Simulation summary

formula; symmetry; case; functional; volume per atom [Å³/atom]; lab value
KAuTe; Pmc21; -; PBE; 34.9; KAuTe (P63/mmc): volume 30.36 Å³/atom (diffraction)
As1 F8 Pb1; C2/m; -; r²SCAN+rVV10; 14.8; -
Al1 Cd1 Mn4 Zn2; I4/mmm; -; r²SCAN; 15.3; -
In1 Nb2 W7; P4/mmm; without spin polarization; r²SCAN; 16.9; -
LiRhTl2; Cmcm; -; r²SCAN; 20.0; -
F13 Mo5 O2; Cmmm; -; r²SCAN; 16.4; -
H2 O3 Se1; P-1; -; r²SCAN+D4; 11.2; -
Cs2 O6 Pa1 Ta1; Fm-3m; -; r²SCAN; 15.5; -
Cs1 O4 Sr1 Ta1; P4/nmm; -; r²SCAN; 16.6; -
As6 Cu2 Li7 Lu3; P31m; -; r²SCAN; 16.3; -
Ba2 Cs2 F12 V3; P-3; -; r²SCAN+rVV10; 15.5; -
RbAlF4; Cmcm; -; r²SCAN+rVV10; 14.6; RbAlF4 (P4/mbm): volume 13.74 Å³/atom (diffraction)
Ca1 Mn2 S6 Sn1; C2/m; -; r²SCAN; 22.5; -
AlB2-type HfB2; -; -; r²SCAN; 9.9; volume 9.90 Å³/atom (diffraction)
Ir3 La1; R-3m; -; r²SCAN; 18.5; -
Cu2 Fe4 O9 Tl4; C2; -; r²SCAN; 16.5; -
Pt1 Y1 Zn2; Pnma; -; r²SCAN; 18.5; -
Bi2 O6 Ra3; Cmcm; -; r²SCAN; 20.4; -
Ga1 Mn1 Rh2; Fm-3m; -; r²SCAN; 13.7; -
LuHfNi4; F-43m; -; r²SCAN; 13.9; -
Cs1 Pd1 Sb1; P4/nmm; -; PBE; 44.0; -
Y2C electride; -; -; r²SCAN+rVV10; 22.9; volume 22.71 Å³/atom (diffraction)
Br1 Cs1 F4 Pb2; P4/mmm; -; r²SCAN+rVV10; 22.0; -
K3 P1; P-3c1; -; HSEsol; 33.9; -